α-PtO2 (#164), at T = 300 K
functional: r2SCAN+rVV10
κ_lat (a axis): 420 W/(m·K)
lattice thermal conductivity κl in the b direction: 420 W/(m·K)
c-axis lattice thermal conductivity: 6.7 W/(m·K)

tetragonal Ta4Ir5Sb5 (#82), electrons in the conduction band
functional: r2SCAN + spin-orbit coupling
remark: The undoped crystal's own electrons and holes change the coefficient by 10 μV/K or more up to 10¹⁸ per cm³ at 900 K, and the second set's often at heavier doping and lower temperature too. Those values hang on the gap, and on giving electrons and holes the same relaxation time. HSE06 gives these bands a gap of 1.53 eV
thermoelectric power (TEP) at 300 K with doping of 1e+18 per cubic centimetre: -507 μV/K
thermoelectric power (TEP) at 300 K with doping of 1e+19 per cubic centimetre: -312 μV/K
thermoelectric power (TEP) at 300 K with doping of 1e+20 per cubic centimetre: -141 μV/K
thermoelectric power (TEP) at 300 K with doping of 1e+21 per cubic centimetre: -30 μV/K

LaSiO3F (P-62c)
functional: DFT (r2SCAN)
ordinary index of refraction no (E ⊥ c): 1.765
refractive index nc (E ∥ c): 1.764

Magnéli phase V5O9 (P-1)
functional: r2SCAN+U
per-axis rms displacement of V atoms from equilibrium at 0 K: 0.038 Å
per-axis rms displacement of O atoms from equilibrium at 0 K: 0.054 Å

WN (Pm-3m)
functional: DFT (r2SCAN)
intrinsic resistivity at 300 K: 19.0 μΩ cm

monoclinic Zr2S3 (#12)
functional: DFT (r2SCAN)
remark: has imaginary modes; without LO-TO splitting
top zone-centre optical mode: 380 cm^-1

orthorhombic BaSi2O5 (#62), O 1s, reference: IrO2, in space group 136
functional: DFT (r2SCAN)
binding energy EB (E_VBM = 0): 529.21 eV
binding energy shift ΔEB: -0.79 eV
core-level shift in the initial-state approximation: -3.72 eV
core-hole screening contribution to the binding energy shift: 2.93 eV

O3-NaCrO2
functional: r2SCAN+U
ΔHf: -2.27 eV per atom
observed: formation enthalpy -876.5 kJ/mol, or -2.271 eV/atom (298 K, Kubaschewski's thermochemical tables)

orthorhombic Ca2ZrO4 (#55)
functional: DFT (r2SCAN)
RMS atomic displacement (Ca, a axis, 298 K): 0.069 Å
rms vibrational amplitude of Ca in the b direction at 298 K: 0.085 Å
Ca c-axis RMS displacement at 298 K: 0.068 Å
RMS atomic displacement (Zr, a axis, 298 K): 0.068 Å
rms vibrational amplitude of Zr in the b direction at 298 K: 0.062 Å
Zr c-axis RMS displacement at 298 K: 0.057 Å

tetragonal UOBr3 (#136), at T = 300 K
functional: r2SCAN+rVV10
frequency below which phonons contribute 50% of κL in 100 nm grains: 120 cm^-1
frequency below which phonons contribute 90% of κL in 100 nm grains: 543 cm^-1

monoclinic Li2CrVO4 (#12), at T = 300 K
functional: r2SCAN+U
lattice thermal conductivity κL: 10 W/(m·K)
κL (isotopically pure): 11 W/(m·K)
phonon thermal conductivity for a grain size of 100 nm: 8.1 W/(m·K)
lattice thermal diffusivity αL: 3.0 mm²/s
CV/V: 3.50 MJ/(m³ K)
specific-heat-weighted anharmonic phonon linewidth in percent of frequency: 2.2

TaFe2 (P63/mmc)
functional: DFT (r2SCAN)
average on-site IFC (Ta): 146 N/m
average on-site IFC (Fe): 198 N/m

L12 Mn3Ir (#221), Ir 4f, reference: iridium, in space group 225
functional: DFT (r2SCAN)
binding energy with respect to EF: 60.02 eV
binding energy shift ΔEB: -0.78 eV
core-level shift in the initial-state approximation: -0.98 eV
core-hole screening contribution to the binding energy shift: 0.20 eV

FeGe(BO3)2 (P-1)
functional: r2SCAN+U
average on-site IFC (Fe): 148 N/m
average on-site IFC (Ge): 425 N/m
average on-site IFC (B): 622 N/m
average on-site IFC (O): 365 N/m

Ba2CaAg2S4 (C2/m), at 300 K
functional: r2SCAN+rVV10
frequency below which phonons contribute 50% of κL in 100 nm grains: 45 cm^-1
frequency below which phonons contribute 90% of κL in 100 nm grains: 160 cm^-1

orthorhombic RbBe2B2O4(BO3) (#31)
functional: DFT (r2SCAN)
remark: signs depend on the cell's orientation
EO coefficient r33: -0.62 pm/V
EO coefficient r23: 0.56 pm/V
EO coefficient r42: 0.30 pm/V
EO coefficient r51: -0.19 pm/V
EO coefficient r13: -0.04 pm/V